* Sn₂GePb [P4̄m2]: PET-MAD-S 1.6 (machine-learned potential) (remark: without LO-TO splitting) ω_max(Γ) 210 cm-1
* IrPtGeSi [Pm], +3% biaxial strain parallel to (001), zero out-of-plane strain: DFT (PBE) average DOS within approximately ±0.2 eV of the Fermi level 0.183 states/eV per atom, strain-induced change in total energy 32.87 meV atom⁻¹, average in-plane stress (tensile positive) 10.43 GPa
* FeCoNi [Imm2], +1.5% [010] uniaxial strain: DFT (PBE) net magnetization 1.60 Bohr magnetons per atom; vs lab value: unstrained Fe0.3333Co0.3333Ni0.3333 (alloy, Fm-3m): saturation moment per atom 1.7 μB (5 K, SQUID magnetometry)
* K3Cl2Br [Immm]: PBE+D3(BJ) calculated energy band gap 4.62 eV
* cadmium(II) chloride, sheet: DFT (PBE) calculated energy band gap 3.90 eV
* ScTaC2 [P4/mmm]: DFT (r2SCAN) average DOS within approximately ±0.4 eV of the Fermi level 0.165 states/eV per atom
* CdHgZnS₃ [P3m1], shear strain of +2.25% between the [11̄00] and [112̄0] directions: HSE06@PBE calculated energy band gap 1.47 eV
* Pb₂InSbO₆ [P4/mmm]: DFT (LDA) (remark: doubtful) calculated Eg^dir 1.670 eV
* Cu4SbAs [P4mm]: LAK calculated energy band gap 0.00 eV
* hafnium diselenide [P2₁/c], ε_biax = -1% in the (100) plane: DFT (PBE) (remark: without LO-TO splitting) ω_max(Γ) 240 cm-1
* GaAlSb₂ [Cm], ε = +3.6% along [100], all other strain components zero: DFT (PBE) average electron effective mass 0.04 m_0
* ScInGa₂O₆ [Cm], ε_biax = +2% in the (001) plane: DFT (PBE) (remark: doubtful) hole effective mass mh* harmonically averaged over directions 0.990 m_0